First-principles data

Crystal & Symmetry & System & Method & Remark & Result & measured \\
\hline
monoclinic Pb$_{2}$Mn$_{2}$STe$_{3}$ & No. 12 & - & MACE-MPA-0 (machine-learned potential) & not the ground state; without LO-TO splitting & highest Γ-point phonon frequency 157 cm-1 & - \\
trigonal ordered GeS$_{1.25}$Te$_{0.75}$ & No. 156 & - & HSE06+D3(BJ) & - & calculated band-gap energy 0.00 eV & - \\
cubic SnNi$_{3}$S$_{4}$ & No. 215 & - & DFT-PBEsol & - & compression modulus 61 GPa & - \\
monoclinic RbLiH$_{2}$Br$_{2}$Cl$_{2}$ & No. 5 & +2.4% uniaxial deformation along [010] & HSEsol & - & calculated band-gap energy 5.57 eV & - \\
trigonal Ca$_{3}$Au$_{2}$Zn$_{2}$Sb$_{4}$ & No. 164 & -1.2% biaxial strain parallel to (0001) & PET-MAD-S 1.6 (machine-learned potential) & - & volume per atom 25.5 A^3/atom & - \\
rhombohedral Sc$_{4}$RhNi$_{2}$Zn & No. 166 & - & DFT-PBEsol & - & calculated band-gap energy 0.00 eV & - \\
rhombohedral FeMn & No. 166 & - & DFT (LDA) & not the ground state; doubtful & density of states N(E) averaged over approximately E$_{F}$ ± 0.2 eV 1.675 states/eV per atom; average electron speed at the Fermi level 3.097 10⁵ m/s & - \\
Ir6GaAl5 & Cmmm & - & SevenNet-0 (machine-learned potential) & - & lowest Γ-point phonon frequency excluding acoustic modes (imaginary reported as negative) 43.63 cm-1 & - \\
NaBaTiBiO6 & F-43m & under biaxial strain of +1% in the (001) plane & DFT-PBEsol & doubtful & m$_{h}$* (harmonic average over directions) 1.291 mₑ & - \\
tetragonal NaIF & No. 139 & - & r2SCAN-L & - & volume per atom 23.8 A^3/atom & - \\
Cd2Al2SiGeO8F2 & C2 & - & DFT-HSE06 & - & volume per atom 11.0 A^3/atom & - \\
triclinic CaMgO$_{4}$ & No. 2 & P$\bar{1}$ configuration, 58% heteroatomic pairs & MACE-MPA-0 (machine-learned potential) & - & compression modulus 110 GPa & - \\
monoclinic Sb$_{2}$WO$_{6}$ & No. 12 & - & DFT-HSE06 & - & calculated band-gap energy 2.30 eV & Sb2WO6 (P-1): band gap 2.42 eV (nanostructure, UV-vis absorption edge of a suspension) \\
tetragonal Ta$_{3}$Pd$_{2}$ & No. 139 & - & EAM (force field) & - & volume per atom 17.3 A^3/atom & - \\
CdO & Fm-3m & - & DFT-r2SCAN & - & density ρ 8.088 g/cm³; nearest-neighbor distance averaged over all atoms 2.362 Å; a-axis lattice constant 4.724 Å; shortest interatomic distance involving Cd 2.362 Å & density 8.15 g/cm³ (293 K, crystalline), a = 4.695 Å (298 K) \\
tetragonal Y$_{2}$PdZn & No. 123 & - & DFT-PBEsol & without LO-TO splitting & highest Γ-point phonon frequency 177 cm-1 & - \\
X2 phase Y$_{2}$SiO$_{5}$ & - & - & DFT-r2SCAN & - & average electron effective mass 0.59 mₑ & - \\
tetragonal Sn$_{2}$CdS$_{3}$ & No. 139 & - & r2SCAN+rVV10 & - & volume per atom 23.2 A^3/atom & - \\
monoclinic CH$_{2}$Br$_{2}$ & No. 15 & - & r2SCAN+D3(BJ) & - & volume per atom 18.2 A^3/atom & - \\
Ta5V3N6 & C2/m & - & DFT-r2SCAN & - & density of states N(E) averaged over approximately E$_{F}$ ± 0.4 eV 0.415 states/eV per atom; Hill shear modulus 167.3 GPa; Hill-averaged Young's modulus 426.4 GPa; Poisson's ratio (Voigt–Reuss–Hill average) 0.274; polycrystalline longitudinal elastic wave velocity v$_{l}$ 6.580 km s⁻¹; transverse wave speed c$_{T}$ in a polycrystalline solid 3.669 km s⁻¹ & - \\
FeBi2F8 & C2/m & - & DFT-PBEsol & - & Hill shear modulus 25.82 GPa; Hill-averaged Young's modulus 69.35 GPa; highest spin magnetic moment among all atomic sites 3.427 Bohr magnetons; Poisson's ratio (Voigt–Reuss–Hill average) 0.343; polycrystalline longitudinal elastic wave velocity v$_{l}$ 4.060 km s⁻¹; transverse wave speed c$_{T}$ in a polycrystalline solid 1.986 km s⁻¹ & - \\
Cd5S4Te & I-4 & - & SevenNet-0 (machine-learned potential) & - & lowest Γ-point phonon frequency excluding acoustic modes (imaginary reported as negative) 41.76 cm-1 & - \\
cubic BaAlBr$_{6}$ & No. 225 & P = 6 GPa & AM05 & - & density of states N(E) averaged over approximately E$_{F}$ ± 0.2 eV 0.963 states/eV per atom & - \\
orthorhombic Ta$_{3}$Mo$_{5}$ & No. 44 & - & PET-OMAD-S (machine-learned potential) & - & volume per atom 16.1 A^3/atom & - \\
cubic PtCu$_{3}$ & No. 221 & -3% uniaxial deformation along [110] & r2SCAN-L & doubtful & average electron speed at the Fermi level 5.570 10⁵ m/s & - \\
RbCaVI2Cl4 & C2 & spins ferromagnetic & DFT-r2SCAN & doubtful: it includes the strain energy of another functional's geometry & formation energy -1.91 eV per atom & - \\
orthorhombic Ru$_{3}$CoAgAl$_{4}$ & No. 42 & +1.2% biaxial strain parallel to (001) & DFT-r2SCAN & - & d$_{max}$ from Co to its first coordination shell 3.136 Å; lattice strain Δd/d$_{0}$ of the (001) planes -1.620 % & - \\
tetragonal Ti$_{8}$Fe$_{6}$IrPt & No. 139 & -2% biaxial strain parallel to (110) & DFT-PBEsol & - & density of states N(E) averaged over approximately E$_{F}$ ± 0.4 eV 0.806 states/eV per atom; strain energy per atom 12.62 meV per atom; average in-plane stress (tensile positive) -7.345 GPa & - \\
trigonal Ag$_{7}$Ga$_{2}$ & No. 164 & - & DFT-r2SCAN & - & a-axis lattice constant 4.578 Å; lattice constant c 8.465 Å; density ρ 9.667 g/cm³; nearest-neighbor distance averaged over all atoms 2.746 Å; distance from silver to the closest atom in its first coordination shell 2.700 Å; d$_{max}$ from Ag to its first coordination shell 3.432 Å & - \\
cubic La$_{2}$Sn$_{2}$O$_{7}$ & No. 227 & shear strain of +1.5% between the [001] and [110] directions & DFT-HSE06 & - & calculated band-gap energy 4.48 eV & unstrained La2Sn2O7 (pyrochlore, Fd-3m): band gap 4.5 eV \\
monoclinic Ga$_{6}$As$_{3}$P$_{2}$Sb & No. 8 & +3% uniaxial deformation along [001] & DFT-r2SCAN & - & strong-absorption onset (α = 10 μm⁻¹) 1.539 eV; reflectivity at 589 nm 40.76 %; 193 nm refractive index 1.184; k at 193 nm 2.535 & - \\
orthorhombic Co$_{5}$Al$_{6}$ & No. 71 & -0.8% uniaxial deformation along [100] & PET-OMat-S (machine-learned potential) & - & strain energy per atom 0.668 meV per atom; stress along the uniaxial loading direction (positive for tension) -2.166 GPa & - \\